Within DFT-HSE06, La6IrO12 (R-3, rhombohedral) (+2.4% [0001] uniaxial strain, lateral dimensions fixed) is found to have a calculated band gap of 2.29 eV.
CdHgZn3Te5 (Imm2, orthorhombic) was studied in DD-RSH-CAM, where its calculated band gap equals 1.69 eV.
Within DFT-r2SCAN, Sn5Pb4Si3 (P3m1, trigonal) is found to have a calculated band gap of 0.00 eV.
Within WC, SrPtAs (P-6m2, hexagonal) is found to have a calculated band gap of 0.00 eV. Experimentally, SrPtAs (P63/mmc) has a band gap of 0 eV (a metal, no gap).
rock-salt NbC (Fm-3m, cubic) was studied in BLYP, where its calculated band gap equals 0.00 eV. As measured, it has a band gap of 0 eV (a metal, no gap).
Within DFT-HSE06, MgCd2S3 (P-3m1) is found to have a calculated band gap of 1.91 eV.
Within M11, Cs2FeCdC6N6 (Fm-3m, cubic) (at a pressure of 4 GPa) is found to have a calculated band gap of 10.35 eV.
BaPdS2O6 (C2/c) (on the lattice of BaPdSe2O6) was studied in DFT-HSE06, where its calculated band gap equals 2.81 eV.
Within DFT (LDA), TaCu2Ga3 (P4/mmm, tetragonal) is found to have a calculated band gap of 0.00 eV.
Within DFT-HSE06, CsIF (I4/mmm) (on the lattice of CsBrF) is found to have a calculated band gap of 3.42 eV.
Cd2Zn5STe6 (R3m, rhombohedral) was studied in DFT-HSE06, where its calculated band gap equals 1.13 eV.
Within DFT-HSE06, Ga4PAs2Sb (I-42m, tetragonal) is found to have a calculated band gap of 1.29 eV.
Within evGW@r2SCAN, Be2ZnSSe2 (Cmc21, orthorhombic) is found to have a calculated band gap of 4.92 eV.
Within optB86b-vdW, ZnIn4P4S (R3m, rhombohedral) is found to have a calculated band gap of 0.49 eV.
Within r2SCANh, CdZn3O4 (P-43m, cubic) is found to have a calculated band gap of 1.58 eV. In experiments on CdZn3O4 (alloy, P63mc), the band gap is 2.46 eV (film, near-band-edge luminescence).
B2S2Te9 (C2, monoclinic) was studied in HSE06+D3(BJ), where its calculated band gap equals 0.00 eV.
Within HSE12s, Ag2CdSnS4 (Pm, monoclinic) (+4.5% [100] uniaxial strain, lateral dimensions fixed) is found to have a calculated band gap of 0.58 eV.
ZnPb3S2Se2 (Pmm2, orthorhombic) was studied in DFT-r2SCAN, where its calculated band gap equals 0.44 eV.
Sc2Se3 (R-3, rhombohedral) was studied in DD-r2SCANH+SOC, where its calculated band gap equals 1.84 eV. As measured, Sc2Se3 (Fddd) has a band gap of 2.13 eV.
Within WC, RhSn2 (Fm-3m, cubic) (-1% equibiaxial strain in (001)) is found to have a calculated band gap of 0.00 eV. In experiments on unstrained RhSn2 (C16, I4/mcm), the band gap is 0 eV (a metal, no gap).
Within vdW-DF-cx, Ba2YTaO6 (C2/m, monoclinic) is found to have a calculated band gap of 3.50 eV. Experimentally, Ba2YTaO6 (Fm-3m) has a band gap of 4.6 eV (powder, diffuse reflectance).
La3FeO (Pm-3m, cubic) was studied in PBEsol+DMFT, where its calculated band gap equals 0.00 eV.
Within DFT-HSE06, Mg4ZnO5 (R-3m, rhombohedral) is found to have a calculated band gap of 5.28 eV.
Cd3Hg2SSe4 (R3m, rhombohedral) was studied in HISS, where its calculated band gap equals 0.93 eV.